Computed values

## Au14AgPt (space group No. 38)
DFT (r2SCAN) results
atomic volume: 17 Å³ per atom

## NbO2I (space group No. 62)
r2SCAN+rVV10 results
atomic volume: 19 Å³ per atom

## MoScBiO6 (space group No. 163)
DFT (r2SCAN) results
atomic volume: 13 Å³ per atom

## Hf2GaTe (space group Cmcm)
r2SCAN+rVV10 results
atomic volume: 22 Å³ per atom

## Fe5Er3O12 garnet
r2SCAN+U results
atomic volume: 12 Å³ per atom

## VFeTe2 (space group No. 14)
r2SCAN+rVV10 results
atomic volume: 24 Å³ per atom

## Ca8AgAl2 (space group Immm)
DFT (r2SCAN) results
atomic volume: 32 Å³ per atom

## Mn3CoO8 (space group No. 186)
r2SCAN+U results
atomic volume: 10 Å³ per atom

## PdY2Te (space group No. 160)
r2SCAN+rVV10 results
atomic volume: 27 Å³ per atom

## TaRbTeO6 (space group No. 74)
DFT (r2SCAN) results
atomic volume: 15 Å³ per atom

## Pd14VNb (space group No. 123)
DFT (r2SCAN) results
atomic volume: 15 Å³ per atom

## CuY2Te4 (space group No. 227)
r2SCAN+rVV10 results
atomic volume: 32 Å³ per atom

## C6H3Li2N3O7 (space group No. 4)
r2SCAN+rVV10 results
atomic volume: 10 Å³ per atom
observed: volume 10.73 Å³/atom (293 K, diffraction)

## Al2Ni4Y2La (space group No. 12)
DFT (r2SCAN) results
atomic volume: 19 Å³ per atom

## IrRuMn6 (space group No. 83)
DFT (r2SCAN) results
atomic volume: 14 Å³ per atom

## NaNi4P3O12 (space group No. 58)
r2SCAN+U results
atomic volume: 12 Å³ per atom

## NiCaPN (space group No. 129)
DFT (r2SCAN) results
atomic volume: 13 Å³ per atom

## Pb2RbP5O15 (space group No. 7)
DFT (r2SCAN) results
atomic volume: 14 Å³ per atom
observed: volume 14.37 Å³/atom (296 K, diffraction)

## Al2PtSr (space group No. 63)
DFT (r2SCAN) results
atomic volume: 22 Å³ per atom

## Sn2AsS (space group No. 166)
DFT (r2SCAN) results
atomic volume: 24 Å³ per atom

## MoCl2 (space group Cmce)
r2SCAN+U+rVV10 results
atomic volume: 25 Å³ per atom
observed: volume 24.79 Å³/atom (diffraction)

## ZnZr4P (space group No. 124)
DFT (r2SCAN) results
atomic volume: 19 Å³ per atom

## MnCaTlCl5 (space group No. 15)
r2SCAN+U+rVV10 results
atomic volume: 29 Å³ per atom

## BiAu2Pd6 (space group No. 12)
DFT (r2SCAN) results
atomic volume: 17 Å³ per atom

## La4Si7 (space group C2221)
DFT (r2SCAN) results
atomic volume: 23 Å³ per atom

## Pd4MgLa2As3 (space group No. 115)
DFT (r2SCAN) results
atomic volume: 20 Å³ per atom

## AmRa2SbO6 (space group No. 166)
DFT (r2SCAN) results
atomic volume: 16 Å³ per atom

## Ba2RhNpS6 (space group C2/m)
DFT (r2SCAN) results
atomic volume: 24 Å³ per atom

## Y2AgIn2 (space group P4/mbm)
DFT (r2SCAN) results
atomic volume: 26 Å³ per atom

## Al6WTa (space group No. 123)
DFT (r2SCAN) results
atomic volume: 15 Å³ per atom

## Rh6NbTi5 (space group No. 71)
DFT (r2SCAN) results
atomic volume: 15 Å³ per atom

## ScPt4ZnGa2 (space group P4/mmm)
DFT (r2SCAN) results
atomic volume: 15 Å³ per atom